Simulation summary

Calculations on Cr2VAs2I2 in C2/m (+1% biaxial strain in the (001) plane) with PBEsol yield a V/N of 22.6 Å3/atom.
Calculations on TaSiCSn in P3m1 with PET-MAD-S 1.6 (machine-learned potential) yield a V/N of 16.8 Å3/atom.
Calculations on Hg11Ga4P4Cl16 in C2/m with HSE06@PBE yield a theoretical smallest valence-to-conduction band gap at the same k-point of 3.148 eV.
When TaN (hexagonal) is measured, the Young's modulus is 590 GPa. With PBE, we obtain for TaN in P63/mmc a DOS near E_F (about ±0.2 eV) of 0.169 states/eV per atom, a modulus of rigidity (Hill average) of 215.3 GPa, a Hill Young's modulus E_H of 532.6 GPa, a second-order elastic constant C11 of 639.0 GPa, a second-order elastic constant C12 of 222.1 GPa and a second-order elastic constant C13 of 170.5 GPa.
Calculations on ordered Cd0.5Zn0.5O in P3m1 (+1.5% shear deformation between [0001] and [1-100]) with PBE yield a mean nearest-neighbour distance of 2.064 Å, a shortest O–X distance (X in the first shell) of 1.969 Å and a longest O–neighbour distance in the first coordination sphere of 2.231 Å.
As measured, Ta2O5 (phase not stated) at ambient pressure has a band gap of 4.2 eV (300 K). With HSE06@PBE, we obtain for Ta2O5 in I4/mmm (pressure: 1.5 GPa) a theoretical E_g of 3.47 eV.
Calculations on YGaTe2H2 in Pmm2 with r²SCAN yield a DOS near E_F (about ±0.2 eV) of 0.187 states/eV per atom.
With PBE, we obtain for PTaSi2 in R3m (at 8 GPa) a V/N of 14.9 Å3/atom.
In the lab, PdSi (Pnma) shows a volume of 14.51 Å³/atom (diffraction). Calculations on MnP-type PdSi in Pnma with PET-OMAD-S (machine-learned potential) yield a V/N of 14.5 Å3/atom.
With PBEsol, we obtain for InGaN2 in P3m1 a compression modulus of 154 GPa.
Calculations on Sc4O3S3 in P2/m with HSE06 yield a theoretical smallest valence-to-conduction band gap at the same k-point of 1.006 eV.
With SevenNet-0 (machine-learned potential), we obtain for Ga2BiAlO6 in Cm (remark: without LO-TO splitting) a maximum zone-center phonon frequency (no LO-TO splitting) of 664 cm-1.
With PBE, we obtain for ordered Si0.5Ge2.5N4 in Pm ((001)-plane biaxial strain: +1.6%, cell clamped out of plane) (remark: doubtful) an orientationally averaged effective hole mass (harmonic average) of 1.698 m0.
Calculations on ordered InSe0.5S0.5 in P3m1 (pressure: 6 GPa) with PET-OMAD-S+D3(BJ) (machine-learned potential) (remark: without LO-TO splitting) yield a maximum zone-center phonon frequency (no LO-TO splitting) of 321 cm-1.
Calculations on ScYAl2O6 in R32 (pressure: 6 GPa) with PBEsol yield a unit-cell edge length a of 5.151 Å, a c-axis lattice parameter of 12.38 Å, a ρ of 4.971 g/cc, a mean nearest-neighbour distance of 1.914 Å, a shortest Al–X distance (X in the first shell) of 1.850 Å and a longest Al–neighbour distance in the first coordination sphere of 1.886 Å.
Calculations on half-Heusler YNiBi in F-43m with vdW-DF2 (remark: without LO-TO splitting) yield a maximum zone-center phonon frequency (no LO-TO splitting) of 158 cm-1.